Calculated properties

At the PBE level, KCuO (space group #123) shows an incompressibility of 43 GPa.

According to PBEsol, In2PAs (space group Pmm2) has a ρ of 5.203 g/cc and a mean NN distance of 2.576 Å.

At the SCAN level, IrCoSi2 (space group P21) shows a calculated E_gap of 0.00 eV.

In the lab, unstrained CaMnBi2 (P4/nmm) shows a = 4.5, c = 11.08 Å (diffraction). According to PBEsol, CaMnBi2 (space group #129) ((110) in-plane biaxial strain of -3%) has a cell parameter a of 4.419 Å, a c lattice constant of 10.21 Å, a ρ of 8.550 g/cc, a mean NN distance of 2.939 Å, a minimum distance from Mn to its nearest neighbors of 2.756 Å and a maximum first-shell Mn–neighbour separation r_max of 2.756 Å.

At the PET-OMat-S (machine-learned potential) level, Mg2PdZn (space group P4/mmm) (-1% uniaxial strain along [110]) shows an atomic volume of 16.9 A^3/atom.

At the SCAN level, TaMoCo2 (space group #65) shows a DOS near E_F (about ±0.2 eV) of 0.825 states/eV per atom and a mean Fermi speed of 4.404 10⁵ m/s.

According to PBEsol, ordered Sn0.5Si0.5O2 (space group #4) has an atomic volume of 14.7 A^3/atom.

According to PBE+D4+U, Mg3S2Se (space group #119) has an atomic volume of 23.5 A^3/atom.

According to MACE-MPA-0 (machine-learned potential), ordered Ta0.125Nb0.875P (space group #42) has an enthalpy of formation of -0.99 eV per atom.

According to HSE06@PBE, a freestanding sheet of AlN has an electron affinity (EA) of 2.17 eV.

According to PBEsol, SnMgGe2N4 (space group #8) has a ρ of 5.364 g/cc, a mean NN distance of 1.909 Å, a cell parameter a of 8.929 Å, a unit-cell edge length b of 5.576 Å, a c lattice constant of 5.118 Å and an angle between the a and c axes of the conventional cell of 123.2 °.

According to PBE, Ta6GaPb (space group #200) has a DOS near E_F (about ±0.2 eV) of 1.352 states/eV per atom.